When the point defect Cd_Ga in trigonal Ga3 O14 Sb1 Si2 Sr3 (P321, no. 150) (1/6 substitution) is calculated with HSE06, the calculated maximum gap around the Fermi energy is 3.838 eV, the calculated energy gap between occupied and unoccupied states is 1.094 eV, the total magnetization of the cell is 1 Bohr magnetons and the maximum local spin moment is 0.248 Bohr magnetons. We ran GW (G₀W₀@r2SCAN) on the point defect V_O× (site 2 of 4) in orthorhombic Mg2 O3 Zn1 (Cmmm, no. 65) (periodic cell with 48 atoms) and found that its calculated maximum gap around the Fermi energy is 3.899 eV and its calculated energy gap between occupied and unoccupied states is 3.899 eV. We ran DD-r2SCANH+SOC on the point defect V_O× (site 6 of 6) in triclinic Bi1 N1 O5 Sr1 (P1, no. 1) (periodic cell with 32 atoms) and found that its calculated maximum gap around the Fermi energy is 4.822 eV and its calculated energy gap between occupied and unoccupied states is 4.822 eV. We ran PBEsol on the point defect Re_Ta (site 2 of 2) in monoclinic O11 Sr1 Ta2 V2 (Cm, no. 8) (1/4 substitution) (remark: doubtful: the moment doesn't fit the electron count, so bands are partly filled on this k-mesh) and found that its calculated maximum gap around the Fermi energy is 1.579 eV and its calculated energy gap between occupied and unoccupied states is 0.000 eV. We ran PBEsol on monoclinic Ge12 Mg11 O36 Pb1 (C2, no. 5) and found that its calculated maximum gap around the Fermi energy is 1.544 eV and its calculated energy gap between occupied and unoccupied states is 1.544 eV. When Rh substituting for Y in M-YTaO4 (C2/c) (1 in 4) is calculated with PBEsol, the calculated maximum gap around the Fermi energy is 1.307 eV and the calculated energy gap between occupied and unoccupied states is 1.307 eV. Measurements on undoped YTaO4 (C2/c) find a band gap of 5.0 eV (transmittance). We ran B3LYP on monoclinic B1 Ba1 Li1 O3 (P21/c, no. 14) and found that its calculated maximum gap around the Fermi energy is 6.390 eV and its calculated energy gap between occupied and unoccupied states is 6.390 eV. We ran HSE06 on GeSH2 (Cm) and found that its calculated maximum gap around the Fermi energy is 3.085 eV and its calculated energy gap between occupied and unoccupied states is 3.085 eV. When γ-copper(II) molybdate is calculated with HSE06, the calculated maximum gap around the Fermi energy is 3.053 eV, the calculated energy gap between occupied and unoccupied states is 3.053 eV and the maximum local spin moment is 0.775 Bohr magnetons. When AgGaBr2I2 (P1) is calculated with RS-DDH+SOC, the calculated maximum gap around the Fermi energy is 4.663 eV and the calculated energy gap between occupied and unoccupied states is 4.663 eV. When the point defect Co_Li (site 1 of 3) in rhombohedral Li7 O6 Ta1 (R3, no. 146) (1/14 substitution) is calculated with MS-PBEl, the calculated maximum gap around the Fermi energy is 2.296 eV and the calculated energy gap between occupied and unoccupied states is 1.411 eV. When the point defect Te_I (site 2 of 2) in orthorhombic Ag1 Cs4 I3 (Cmmm, no. 65) (1/12 substitution) is calculated with r2SCANh, the calculated maximum gap around the Fermi energy is 2.382 eV and the total magnetization of the cell is 1 Bohr magnetons. We ran PBEsol on tetragonal As1 Ga3 P1 Sb1 (P-4m2, no. 115) and found that its calculated maximum gap around the Fermi energy is 0.223 eV and its calculated energy gap between occupied and unoccupied states is 0.223 eV. When triclinic As4 B1 Ga3 (P1, no. 1) is calculated with HSE06, the calculated maximum gap around the Fermi energy is 1.052 eV and the calculated energy gap between occupied and unoccupied states is 1.052 eV. We ran r2SCAN+D3(BJ)-ATM on the point defect C_N (4-fold site) in orthorhombic Ca2 N3 V1 (Cmc21, no. 36) (1/18 substitution) (remark: doubtful) and found that its calculated maximum gap around the Fermi energy is 1.077 eV. When the point defect Ca_La in orthorhombic LaYO3 (lanthanum yttrium oxide) (Imma, no. 74) (1/6 substitution) is calculated with DSH (remark: doubtful), the calculated maximum gap around the Fermi energy is 3.066 eV.